Simulation summary

Al2GaAs3 [No. 119], (001) biaxial strain, ε = -2% by HSE06@PBE -> calculated band gap 1.95 eV
wurtzite GaP [P63mc] by DFT-PBEsol -> calculated band gap 1.29 eV [lab value: GaP (P63mc): band gap 2.19 eV (nanostructure, film, 10 K, photoluminescence excitation)]
HgPb2H6 [No. 139] by DFT-r2SCAN -> calculated band gap 0.00 eV
W4S5Se3 [Pm], +1% biaxial strain in the (001) plane, other dimensions held by DFT-r2SCAN -> calculated band gap 0.81 eV
ordered Ge0.5Si0.5O2 [No. 65], -2.4% [001] uniaxial strain by GW (G₀W₀@PBE) -> calculated band gap 5.87 eV
TaHfC2 [No. 8], in the HfZrC2 lattice by DFT-PBE -> calculated band gap 0.00 eV
V3MoO8 [No. 12], (001) biaxial strain, ε = -1.5% by DFT-HSE06 -> calculated band gap 0.00 eV
Sr2MgWO6 [I4/m] by DFT-PBEsol -> calculated band gap 3.13 eV [lab value: optical gap 3.6 eV (onset of absorption, approximate)]
alpha-Si3N4 by PBE0@PBE -> calculated band gap 6.84 eV [lab value: optical gap 5.6 eV (powder, diffuse reflectance edge)]
matlockite-type CaFCl by DFT-HSE06 -> calculated band gap 7.26 eV
ordered Ga0.5Al0.5P0.5Sb0.5 [No. 156], (0001) biaxial strain, ε = +3% by DFT-PBE -> calculated band gap 0.00 eV
NbTiMo2Si8 [Pm] by DFT-r2SCAN -> calculated band gap 0.00 eV
ordered Ge0.125Si0.875 [No. 215], +1% [111] uniaxial strain by DFT (LDA) -> calculated band gap 0.28 eV
α-quartz SiO2, (0001) biaxial strain, ε = -3% by GW (G₀W₀@PBE) -> calculated band gap 8.99 eV [lab value: unstrained SiO2 (α-quartz, P3121): band gap 8.9 eV]
Ta2Te3Se, sheet by DFT-r2SCAN -> calculated band gap 0.00 eV
ordered SnS0.4Se0.6 [No. 166], -2% [100] uniaxial strain by DFT-PBE -> calculated band gap 0.00 eV